PBEsol gives the (110) surface of NiFe [P4/mmm] (3.4 Å film) an E_vac − E_F of 4.7 eV. PBEsol gives the (11-20) TiTaSi2 surface [P-6m2] (8.7 Å slab) a surface formation energy of 2.1 J m⁻². PBEsol gives a two-dimensional structure of Hf4S4TeSe3 an E_vac − E_CBM of 5.0 eV. AM05 predicts that manganese on the iron site (MnFe) (next to 8 Co and 4 Fe) in Fe2CoNi [P4/mmm] (x_Mn = 16.7%) has a density of states within about 0.4 eV of the Fermi energy of 1.190 states/eV per atom, a near-E_F spin polarization of -1.61 %, a total magnetization of the cell of 15.52 μ_B and a maximum spin magnetic moment on a single atom of 2.535 μ_B. MACE-MPA-0+D3(BJ) (machine-learned potential) gives Ti4Ni4Si3Ge [P-43m] a v_t (polycrystal) of 3.616 km s⁻¹ and an elastic Debye temperature θ_D of 497.8 K. r2SCAN gives aluminum on the silicon site (AlSi) (next to 1 Ge and 3 Si) in GeSi3 [P2/m] (substitution level 1/24) a unit-cell parameter a of 6.742 Å, a lattice constant b of 3.896 Å, a lattice parameter c of 6.750 Å, an average distance from the dopant site to its 4 nearest neighbors of 2.436 Å and a relative change in mean atomic volume of 0.811 %. PBEsol predicts that TiW6 [C2/m] has a formation energy per atom of -0.1 eV atom⁻¹. LDA predicts that β-Ge3N4 [P63/m] has a computed lowest direct bandgap of 1.802 eV. LDA gives a sheet of Sc3BiS2Se2Te2 (remark: doubtful) an ionization energy of 5.8 eV. MACE-MPA-0 (machine-learned potential) gives the (010) Cd2ZnSTe2 surface [Imm2] (4.3 Å slab) a surface formation energy of 0.2 J m⁻². LAK gives a two-dimensional structure of HfS2 an E_vac − E_CBM of 5.0 eV. PBE predicts that the (11-20) WMoB4 surface [R3m] (9.0 Å slab) has a density of states within about 0.2 eV of the Fermi energy of 0.409 states/eV per atom. PBEsol predicts that the (010) surface of NaLiAl2O4 [C2/m] (7.1 Å film) has an E_vac − E_CBM of 2.2 eV. r2SCAN gives FeB-type TiB a unit-cell parameter a of 6.102 Å, a lattice constant b of 3.048 Å and a lattice parameter c of 4.555 Å. Measurements on it find a = 6.12, b = 3.06, c = 4.56 Å (diffraction, on the paper's own axes). PBE gives NaLiTaNbO6 [R3] a bulk modulus of 89 GPa. r2SCAN predicts that a neutral Ga vacancy (3-fold site) in Ga2NAs [P3m1] (36-atom cell, from the pure elements) has an E_form of 1.2 eV. LDA gives selenium on the phosphorus site (SeP) in Al3PAsSb [P3m1] (substitution level 1/4) (remark: doubtful: it includes the strain energy of another functional's geometry) a substitution energy of 0.4 eV. PET-OMat-S (machine-learned potential) predicts that TiCoPtAl [Pmmm] (remark: doubtful: it relaxed to a cell whose proportions differ from the given one's by over 8%) has a bulk modulus of 172 GPa. r2SCAN gives the (010) IrNiGaBi surface [Pmn21] (10.5 Å slab) a computed electronic band gap of 0.0 eV. HSE06@PBE predicts that the (100) surface of CdZn4SSe4 [Imm2] (4.1 Å film) has a computed lowest direct bandgap of 3.256 eV. PBE gives the (010) ZnBi surface [Pbca] (4.1 Å slab) a surface formation energy of 0.2 J m⁻². PBE gives Au6CdZrSe3S3 [R3] (remark: doubtful: it includes the strain energy of another functional's geometry) an E_mix (ref. Au6CdZrSe6 and Au6CdZrS6, both R3) of 21.05 meV per atom. LDA predicts that the (100) surface of BaFe2S4 [I4/m] (3.6 Å film) (remark: doubtful) has a density of states within about 0.2 eV of the Fermi energy of 1.326 states/eV per atom. r2SCAN predicts that the (100) surface of MgTaNbO6 [P-421m] (7.1 Å film) has a surface formation energy of 1.2 J m⁻². r2SCAN+D3(BJ) predicts that silicon on the nitrogen site (SiN) (site 2 of 6) in Ga7AlN8 [Cm] (substitution level 1/24) (remark: doubtful: it includes the strain energy of another functional's geometry) has a substitution energy of 6.2 eV. PBE predicts that the (100) Fe2GeSi surface [P21] (9.1 Å slab) has a surface formation energy of 1.5 J m⁻². PBE gives the (100) Si2C surface [Imm2] (9.7 Å slab) an E_vac − E_CBM of 4.8 eV. PBE predicts that AlFeCoNi [I4/mmm] (remark: doubtful: it includes the strain energy of another functional's geometry) has an E_mix (ref. Fe2CoNi and Al2CoNi, both P4/mmm) of -26.89 meV per atom. PBE predicts that Ti [Fm-3m] has a density of states within about 0.4 eV of the Fermi energy of 1.619 states/eV per atom. PW91 predicts that the (110) rock-salt MgS surface (11.0 Å slab) (remark: doubtful: it includes the strain energy of another functional's geometry) has a surface formation energy of 0.9 J m⁻². optB88-vdW predicts that a neutral germanium vacancy (VGe) (site 2 of 3) in SiGe [C2/m] (supercell of 36 atoms, under germanium-rich conditions) (remark: doubtful: it includes the strain energy of another functional's geometry) has an E_form of 2.7 eV. PW91 predicts that the (001) rock-salt ZrN surface (4.6 Å slab) (remark: doubtful: it includes the strain energy of another functional's geometry) has a surface formation energy of 1.5 J m⁻².